First-principles data

| compound | space group | theory | remark | result | measured |
|---|---|---|---|---|---|
| BaSrCd₄As₄ | No. 12 | PBE | - | shear modulus (Hill average) 26.44 GPa; Young's modulus (Hill average) 66.51 GPa; highest zone-centre vibration of the computed cell 169.0 cm⁻¹; energy of mixing from BaCd2As2 and SrCd2As2 in the P-3m1 structure 4.160 meV/atom; Poisson's ratio (Hill average) 0.258; longitudinal speed of sound in a polycrystal 3.702 km/s | - |
| α-quartz SiO2 | P3121 | BKS (force field) | - | volume 12.7 Å³ per atom | volume = 12.55 Å³/atom (diffraction) |
| SrPd₅ | No. 191 | r2SCAN | - | volume 18.6 Å³ per atom | volume = 18.37 Å³/atom (diffraction) |
| SrGaGeH | No. 156 | r2SCAN | doubtful | mean distance to the nearest neighbour 2.112 Å | - |